DFT results

Within MACE-MPA-0 (machine-learned potential), tetragonal YCuNiGe₂ (yttrium copper nickel germanide) [I4̄m2, #119] is found to have a volume of 16.6 Å³/atom.
Within DFT (PBEsol), rhombohedral Al₃B₄N₆As [R3m, #160] (-0.8% biaxial strain in the (0001) plane) is found to have a volume of 8.8 Å³/atom.
tetragonal CdTiN₂ (cadmium titanium nitride) [I4₁/amd, #141] was studied in mBEEF, where its volume equals 11.6 Å³/atom.
Within DFT (PBEsol), hexagonal CaNbB₄ (calcium niobium boride) [P6/mmm, #191] is found to have a volume of 10.3 Å³/atom.
Within MACE-MPA-0 (machine-learned potential), tetragonal Nb-Fe-Ni compound Nb₂FeNi₉ [P4/mmm, #123] is found to have a volume of 12.1 Å³/atom.
LaTaN2O [Fmmm] was studied in HSE06 hybrid DFT, where its volume equals 13.0 Å³/atom.
triclinic Zr-Cr-W compound Zr₁₀CrW [P1̄, #2] (+1.6% biaxial strain in the (001) plane) was studied in DFT (PBEsol), where its volume equals 20.9 Å³/atom.
Within MS2, orthorhombic Zr-Co-Li compound Zr₂Co₂Li [Immm, #71] (-2% uniaxial strain along [010]) is found to have a volume of 15.2 Å³/atom.
monoclinic potassium pentasulfide [C2/m, #12] was studied in MACE-MPA-0 (machine-learned potential), where its volume equals 26.6 Å³/atom. In experiments on K2S5 (P212121), the volume is 26.66 Å³/atom (diffraction).
Within DFT (PBEsol), Ni [Fm-3m] (+1.5% biaxial strain in the (110) plane) is found to have a volume of 10.6 Å³/atom. In the lab, unstrained Ni (Fm-3m) shows a volume of 10.94 Å³/atom (diffraction).
Within r2SCAN meta-GGA, rhombohedral HgIn₄As₄S [R3m, #160] is found to have a volume of 28.1 Å³/atom.
rhombohedral AsP₃ [R3m, #160] (-0.75% biaxial strain in the (0001) plane) was studied in rev-vdW-DF2 (remark: doubtful: it relaxed to a cell whose proportions differ from the given one's by over 8%), where its volume equals 19.8 Å³/atom.